C15 ThOs2 / DFT-r2SCAN / magnetic moment per atom 0.0 Bohr magnetons per atom
LuOBr (P4/nmm) / vdW-DF3-opt2 / average volume per atom 20 Å³ per atom; vs expt.: volume = 19.73 Å³/atom (293 K, diffraction)
FeBr2 (I-42d) / r2SCAN+U+rVV10 / magnetic moment per atom 0.0 Bohr magnetons per atom; vs expt.: FeBr2 (P-3m1): saturation moment per atom = 1.416 μB (in a saturating field, 4.2 K, magnetization above the metamagnetic transition at 3.15 T)
NaCrF4 (P-421m) / DFT-r2SCAN / average volume per atom 12 Å³ per atom; vs expt.: NaCrF4 (P21/c): volume = 12.66 Å³/atom (diffraction)
HoMgCu4 (F-43m) / DFT-r2SCAN / average volume per atom 15 Å³ per atom
Y2Mg3Sb4 (P-3m1) / DFT-r2SCAN / E_form -0.9 eV per atom
CsMgSb (P4/nmm) / r2SCANh / average volume per atom 37 Å³ per atom
Ba2SiP4 (I-42d) / DFT-r2SCAN / crystal density 3.88 g/cm3 / energy relative to the most stable decomposition products -26 meV/atom / cohesion energy 4.14 eV per atom
Ta3NiB4H (Pmmm) / DFT-r2SCAN / average volume per atom 9 Å³ per atom
CsMg4As3 (P4/mmm) / DFT-HSE06 / calculated bandgap 1.8 eV
BaNdV2O6 (Fm-3m) / DFT-PBE / E_form -2.7 eV per atom
full-Heusler Fe2CrSi / DFT-PBE / magnetic moment per atom 0.0 Bohr magnetons per atom; vs expt.: saturation moment per atom = 0.5125 μB (polycrystal, 5 K, saturation magnetisation)
YScNiSi2 (C2/m) / DFT-r2SCAN / maximum atomic magnetic moment μ_max 0.23 Bohr magnetons / net magnetization 0.08 T / spin polarization ratio at the Fermi energy (absolute value) 39 % / energy of the lowest non-ferromagnetic order relative to the ferromagnetic state 5 meV per magnetic atom
MgV2O4 (Imma) / r2SCAN+U / average volume per atom 11 Å³ per atom; vs expt.: MgV2O4 (Fd-3m): volume = 10.66 Å³/atom (diffraction)
Na2CrO3 (C2/m) / r2SCAN+U / crystal density 3.86 g/cm3 / energy relative to the most stable decomposition products 56 meV/atom
Sc2CoIr5B2 (P4/mbm) / DFT-r2SCAN / crystal density 14.25 g/cm3 / cohesion energy 6.83 eV per atom